Computed values

We ran revTPSS on a substitutional C impurity at the N site (C_N) (next to 3 Hf) in Hf₃Ge₃N₈ (R3, #146) (dopant: C, 6.25%) (remark: doubtful) and found that its calculated maximum bandgap in the neighbourhood of the Fermi energy is 0.535 eV.

We ran GGA-PBEsol on Na₄TiSnO₆ (C2, #5) and found that its ΔEf is -2.10 eV per atom.

We ran GGA-PBE on Pt₃In₅Ga (I4̄m2, #119) and found that its K0 is 92 GPa.

As measured, Y2Zn17 (R-3m) has a formation enthalpy of -533 kJ/mol (298 K, Zn vapour pressure). We ran PET-OMat-S (machine-learned potential) on Y₂Zn₁₇ (R3̄m, #166) and found that its ΔEf is -0.24 eV per atom.

When In₂AlPAs₂ (Cm, #8) is calculated with PET-MAD-S 1.6+D3(BJ) (machine-learned potential), the lowest ω_opt(Γ) (< 0 if imaginary) is 63.18 cm-1.

We ran GGA-PBEsol on Cu₂Al₃(0001) (P3̄m1, #164) (slab thickness = 10.0 Å) and found that its electronic DOS in a window of about ±0.2 eV centered on the Fermi energy is 0.474 states/eV per atom.

When TiZrSi2O8 (I-4) is calculated with GGA-PBE, the lattice parameter along the a axis is 4.683 Å, the c is 10.51 Å, the volumetric mass density is 4.660 g/cm³, the mean nearest-neighbour distance is 1.734 Å and the mean separation ⟨d⟩ between titanium and its 8 closest neighbors is 2.142 Å.

We ran PET-MAD-S 1.6 (machine-learned potential) on InAl2As3 (I-4m2) and found that its Γ-point frequency of the computational cell's topmost phonon branch is 376.6 cm-1.

We ran GGA-PBEsol on ordered Al₀.₂₅In₀.₇₅Sb (Pm3̄m, #221) and found that its volume is 26.5 Å³ per atom.

When AlB2-type ThAl₂(112̄0) (slab thickness = 4.4 Å) is calculated with r²SCAN, the electronic DOS in a window of about ±0.2 eV centered on the Fermi energy is 1.166 states/eV per atom.

We ran r²SCAN on the neutral Ge self-interstitial (Geᵢ) in Ge₄N₄OS (Cm, #8) (30 atoms per supercell, pure elements as reference) (remark: doubtful: it includes the strain energy of another functional's geometry) and found that its formation enthalpy is 3.47 eV.

We ran GGA-PBE on a (110) slab of zinc telluride (ZnTe) (slab thickness = 10.9 Å) and found that its mean nearest-neighbour distance is 2.637 Å, its slab thickness between the outermost nuclei is 9.114 Å and its shortest interatomic distance d_min is 2.613 Å.

When the (110) surface of Ba2ZnMoO6 (Fm-3m) (8.7 Å film) is calculated with r²SCAN, the ionization energy is 5.67 eV.

We ran PET-OMAD-S (machine-learned potential) on Y₂ScGaN₄ (R3m, #160) (remark: without LO-TO splitting) and found that its highest optical phonon frequency at Γ is 624 cm-1.

We ran WC on a neutral Cd monovacancy (V_Cd) (site 5 of 6) in Cd₃S₂Se (Cm, #8) (36 atoms per supercell, pure elements as reference) (remark: doubtful: it includes the strain energy of another functional's geometry) and found that its formation enthalpy is 3.66 eV.

When ZrCuInBi(100) (P4/nmm, #129) (slab thickness = 8.4 Å) is calculated with optB88-vdW, the electronic DOS in a window of about ±0.2 eV centered on the Fermi energy is 0.614 states/eV per atom.

When Sn4S5Se3 (Pm) is calculated with LDA (remark: doubtful), the orientationally averaged effective hole mass (harmonic average) is 0.688 m_e.

We ran GGA-PBEsol on a neutral Al-on-Ni antisite in TiNi2Al (Fm-3m) (32-atom cell) and found that its electronic DOS in a window of about ±0.4 eV centered on the Fermi energy is 0.718 states/eV per atom.

We ran r²SCAN on the (100) surface of Al3PAs2 (I-4m2) (5.9 Å film) (remark: doubtful: it includes the strain energy of another functional's geometry) and found that its surface formation energy is 0.98 J m⁻².

We ran GGA-PBEsol on a two-dimensional crystal of MoReSe₃S and found that its electron work function is 4.28 eV.

When CuO (C2/c) is measured, the work function is 5.34 eV (photoemission). When a (101) slab of cupric oxide (CuO) (P4₂/mmc, #131) (slab thickness = 10.2 Å) is calculated with LDA, the electron work function is 5.89 eV.

When Rb₂OsBr₆(111) (Fm3̄m, #225) (slab thickness = 6.0 Å) is calculated with WC (remark: doubtful: it includes the strain energy of another functional's geometry), the surface formation energy is 0.10 J m⁻².

We ran r²SCAN on YScInN3 (Pmmm) and found that its calculated band gap Eg is 1.20 eV.

We ran r²SCAN on a two-dimensional crystal of CoSBr (Pmmn, #59) (2 layers thick) and found that its ionization energy is 5.96 eV.

We ran r²SCAN+D3(BJ) on Th₄O₄Se₃S (I4mm, #107) and found that its ⟨ε∞⟩ is 7.304 and its directionally averaged long-wavelength refractive index is 2.703.

We ran LDA on a two-dimensional crystal of 1T-hafnium diselenide (1-layer slab) and found that its orientationally averaged effective hole mass (harmonic average) is 0.162 m_e.

When a two-dimensional crystal of BiSbS₃ (P2₁/m, #11) (2 layers thick) is calculated with LDA, the electron affinity (EA) is 5.50 eV.

We ran r²SCAN on CoCu (P6̄m2, #187) and found that its calculated band gap Eg is 0.00 eV.

When Ge₂N₂O(010) (Cmc2₁, #36) (slab thickness = 11.6 Å) is calculated with GGA-PBEsol, the electron affinity (EA) is 4.78 eV.

We ran GFN1-xTB (tight binding) on Ga₂Al₂NAsP₂ (Pm, #6) and found that its energy relative to the composition-weighted average of Ga₂Al₂NP₃ and Ga₂Al₂NAs₃ in their Pm forms is -9.092 meV atom⁻¹.

We ran LDA on a neutral Mo monovacancy (V_Mo) (next to 2 S, 1 Se and 3 Te) in a sheet of Mo₄SeS₃Te₄ (36 atoms per supercell, pure elements as reference) (remark: doubtful: it includes the strain energy of another functional's geometry) and found that its formation enthalpy is 4.84 eV.

When CdNi₂O₄ (I4₁/amd, #141) is calculated with GGA-PBE, the volume is 11.3 Å³ per atom.